DFT results

compound	symmetry	case	functional	remark	calculated VBM–CBM gap [eV]	measured
In-Bi compound InBi	-	thin (100)-oriented layer, about 10 Å thick	PBEsol+D3(BJ)	-	0.00	-
SiO2	-	thin (100)-oriented layer, about 8 Å thick, with S for the outermost O	GGA-PBEsol	-	0.70	-
SnPb2S3	I4/mmm	(110) surface, 8.9 Å film	HSE06@PBE	-	1.16	-
β-Ge3N4	P63/m	-	DFT-LDA	-	2.15	-
SnSiO4	Cmmm	-	HSE	-	4.02	-
BiInSe3	C2/m	-	HSE06@PBE	-	0.75	BiInSe3 (alloy, R-3m): band gap 0.85 eV (film, optical)
ordered InTe0.5Se0.5	R3m, No. 160	freestanding sheet, 2 layers	PBE+D4	-	0.81	-
magnesium zinc oxide Mg2ZnO3	Immm, No. 71	(001) surface plane, 18.1 Å film	HSE06@PBE	-	3.11	-
NiFeGeSi(100) surface	P21, No. 4	4.5 Å film	PBE+rVV10L	doubtful: the gap is so narrow that the bands may be crossed or inverted	0.05	-
AlGa2As2Sb(010) surface	Imm2, No. 44	10.3 Å film	HSEsol	-	1.07	-
Li-Mg-Ag compound LiMg2Ag	Fm-3m, No. 225	-	r2SCAN+rVV10	-	0.00	-
tin hafnium sulfide SnHfS3	Pnma, No. 62	(010) surface plane, 3.7 Å film	HSE	-	2.91	-
molybdenum oxide MoO2	Fd-3m, No. 227	(001) surface plane, 4.1 Å film	GGA-PBEsol	-	0.00	-
NaLiTaNbO6	R3	-	PBE0@PBE	-	5.79	-
titanium oxide TiO2	P3121, No. 152	-	GGA-PBEsol	-	3.43	TiO2 (phase not stated): band gap 3.2 eV (pure)
Hf4PtCd	C2/m	-	revPBE	-	0.00	-
Al2ZnMg2Si3N8	Pm, No. 6	-	DFT-LDA	-	2.37	-
gallium aluminum indium arsenide Ga8AlInAs10	P-4, No. 81	-	GGA-PBEsol	-	0.44	-
tin hafnium oxide SnHfO3	R-3, No. 148	freestanding sheet, 1 layer	r²SCAN	-	3.94	-
cubic SnSrO3	-	-	GGA-PBE	doubtful	1.11	SnSrO3 (Pnma): band gap 4.16 eV
chalcopyrite SnZnSb2(110) surface	-	4.4 Å film	HSE	-	1.04	bulk SnZnSb2 (I-42d): band gap 0.4 eV
BiSbTe3	-	freestanding sheet	HSE	-	1.15	-
AlH3	R-3c	(11-20) surface, 9.0 Å film	HSE06@PBE	doubtful: the step to a band edge, which was taken from another method's bands, may not hold here	3.02	bulk AlH3 (R-3c): optical gap 3.72 eV (powder, UV-vis diffuse reflectance absorption edge)
In3GaSe5S	P1	-	DFT-LDA	-	0.00	-
C40 NbSi2	P6422	(0001) surface, 8.8 Å film	RPBE	-	0.00	bulk NbSi2 (P6222): band gap 0 eV (a metal, no gap)
beryllium cobalt silicide BeCo2Si	Fm-3m, No. 225	(110) surface plane, 9.4 Å film	DFT-LDA	-	0.00	-
cristobalite-like GeSe2	I-42d	-	HSE06@PBE	-	2.15	GeSe2 (amorphous): optical gap 2.2 eV (optical absorption)
Fe2TeSe3	Pm	-	HSEsol	-	1.22	-
rock-salt MgS	Fm-3m	(001) surface, 15.5 Å film	HSE06@PBE	-	3.88	-
ordered GaP0.6As0.4(11-20) surface	R3m, No. 160	4.0 Å film	PBE0	-	3.15	bulk GaP0.6As0.4 (alloy, F-43m): band gap 2.1 eV (300 K)
Si(001) surface	C2/m, No. 12	20.4 Å film, hydrogen-capped	HSE06@PBE	-	1.17	bulk Si (diamond-type): band gap 1.1 eV (indirect)
platinum nickel silicide PtNiSi2	Pmn21, No. 31	-	WC	-	0.00	-